Calculated properties

Q: What does mBJ give for Y2ScTiO6 (space group R-3) (remark: doubtful)?
A: The hole effective mass m_h* harmonically averaged over directions is 7.888 m0.

Task: estimate the HSE result for Ni2N (space group Pbcn).
Answer: formation energy per atom 0.34 eV atom⁻¹

Task: estimate the HSE result for TiTa2Mo5 (space group I4/mmm).
Answer: density of electronic states g(E) within roughly 0.2 eV on either side of the Fermi level 0.614 states/eV per atom

Q: What does HSE06+D3 give for C34H16 (space group P2_1/c) (-0.75% biaxial strain in the (001) plane)?
A: The computed E_g is 1.98 eV.

Task: estimate the ωB97X result for C12H4I4Se2S4 (space group P-1) (at 4 GPa).
Answer: computed smallest direct gap 3.675 eV

Task: estimate the r²SCAN result for Ga2ScAg3Se6 (space group I-4).
Answer: conduction-band effective mass 0.24 m0

Task: estimate the PET-OMat-S (machine-learned potential) result for Ag2PdSe2 (space group Cmc21) (remark: without LO-TO splitting).
Answer: maximum zone-center phonon frequency (no LO-TO splitting) 208 1/cm

Q: What does GGA-PBEsol give for Sn4In4SbP3 (space group P-43m)?
A: The formation energy per atom is 0.30 eV atom⁻¹.

Task: estimate the LDA result for MnCoB2 (space group Pmc21) (at 2 GPa) (remark: doubtful).
Answer: magnetocrystalline anisotropy per atom (positive favours an easy axis over an easy plane) 0.002 meV/atom, uniaxial magnetocrystalline anisotropy constant K_u (positive for easy axis) 0.042 MJ/m³ and orbital moment m_orb of the most strongly magnetic element 0.008 Bohr magnetons

Task: estimate the r²SCAN result for MgCd4Zn2Te7 (space group Imm2).
Answer: largest Zn–ligand distance in the first coordination shell 2.690 Å

When WBi2O6 (C2/m) is measured, the volume is 14.40 Å³/atom (diffraction).
Q: What does r²SCAN give for WBi2O6 (space group C2/m)?
A: The volume is 13.9 Å³/atom.

Q: What does vdW-DF-C09 give for Pb2RhHf6 (space group P-62m)?
A: The density of electronic states g(E) within roughly 0.2 eV on either side of the Fermi level is 0.843 states/eV per atom.

Q: What does LDA give for NiCaO2 (space group P4/mmm)?
A: The density of electronic states g(E) within roughly 0.2 eV on either side of the Fermi level is 0.643 states/eV per atom, the mean magnitude of the group velocity on the Fermi surface is 2.483 10⁵ m/s, the spin polarisation near the Fermi level is -51.24 % and the maximum atom-resolved spin moment is 0.385 Bohr magnetons.

Q: What does r²SCAN give for CdMgO2 (space group Pmmn)?
A: The hole effective mass m_h* harmonically averaged over directions is 1.286 m0.

Q: What does rev-vdW-DF2 give for PtTi3S6Se2 (space group P3m1)?
A: The volume is 20.1 Å³/atom.

Q: What does r²SCAN give for Pb5SSe2Te2 (space group R-3m) (R-3m order with 14% unlike pairs)?
A: The crystallographic density D_x is 7.955 g cm⁻³, the avg. NN distance r_NN is 3.116 Å, the cell parameter a is 4.441 Å and the length of lattice vector c is 108.6 Å.

Q: What does r2SCAN+SOC give for Rh3Ni3Ru2Al8 (space group P4/mmm) (+0.5% biaxial strain in the (001) plane)?
A: The density of electronic states g(E) within roughly 0.4 eV on either side of the Fermi level is 0.330 states/eV per atom, the strain energy is 0.735 meV/atom and the average in-plane stress (tensile positive) is 1.700 GPa.

Task: estimate the GGA-PBEsol result for CuSr2SO6 (space group I4/m).
Answer: net magnetic moment μ 0.10 μB/atom

As measured, As (R-3m) has a highest zone-centre phonon of 257 cm⁻¹ (A1g mode, crystalline arsenic, Raman).
Q: What does r2SCAN+D3(BJ) give for gray As (remark: without LO-TO splitting)?
A: The maximum zone-center phonon frequency (no LO-TO splitting) is 262 1/cm.

Task: estimate the GGA-PBEsol result for Ga2MgO4 (space group Cmce).
Answer: formation energy per atom -2.17 eV atom⁻¹

Task: estimate the DD-RSH-CAM result for C6H12 (space group P2_1/c) (at 3 GPa).
Answer: computed smallest direct gap 10.82 eV

In the lab, unstrained AlRhU (P-62m) shows a volume of 18.79 Å³/atom (diffraction).
Q: What does r²SCAN give for AlRhU (space group P-62m) (+1.5% uniaxial strain along [0001])?
A: The volume is 18.8 Å³/atom.

Task: estimate the OFR2 result for Mn2NdBaO6 (space group P4/mmm) (remark: doubtful: the cell isn't fully relaxed).
Answer: density of electronic states g(E) within roughly 0.2 eV on either side of the Fermi level 0.128 states/eV per atom, spin polarisation near the Fermi level 98.88 % and maximum atom-resolved spin moment 3.188 Bohr magnetons

Task: estimate the PET-OMat-S (machine-learned potential) result for Co2CuHf3 (space group P-3m1) (remark: without LO-TO splitting).
Answer: maximum zone-center phonon frequency (no LO-TO splitting) 160 1/cm

Task: estimate the MS0 result for MoKBr6 (space group R-3m) (on the lattice of RbMoBr6).
Answer: maximum atom-resolved spin moment 0.932 Bohr magnetons

Q: What does r2SCAN+D3(BJ) give for La2CCl2 (space group P-3m1)?
A: The C13 is 15.40 GPa, the C33 is 33.78 GPa, the C44 is 10.22 GPa and the ν_H is 0.281.

Q: What does PET-OMAD-S (machine-learned potential) give for La3In4Ge2 (space group C2/m) (+1.5% biaxial strain in the (001) plane)?
A: The volume is 27.7 Å³/atom.

Q: What does GGA-PBEsol give for Ru2CoAl4 (space group P4/mmm)?
A: The density of electronic states g(E) within roughly 0.2 eV on either side of the Fermi level is 0.293 states/eV per atom, the polycrystalline shear modulus in the Voigt-Reuss-Hill approximation is 85.39 GPa, the aggregate Young's modulus Y (VRH) is 219.4 GPa, the C11 is 297.9 GPa, the C12 is 100.1 GPa and the C13 is 110.5 GPa.

Q: What does r2SCAN+D3(BJ) give for C2Br3N (space group P2_1/c) (at 1.5 GPa)?
A: The volume is 22.9 Å³/atom.

Q: What does r²SCAN give for GaIrV3Te8 (space group R3m)?
A: The net magnetic moment μ is 0.25 μB/atom.

Task: estimate the PET-OMat-S (machine-learned potential) result for SnAlCo (space group Pnma).
Answer: bulk modulus K 98 GPa

Q: What does r²SCAN give for IrMgKCl6 (space group P312)?
A: The volume is 26.6 Å³/atom.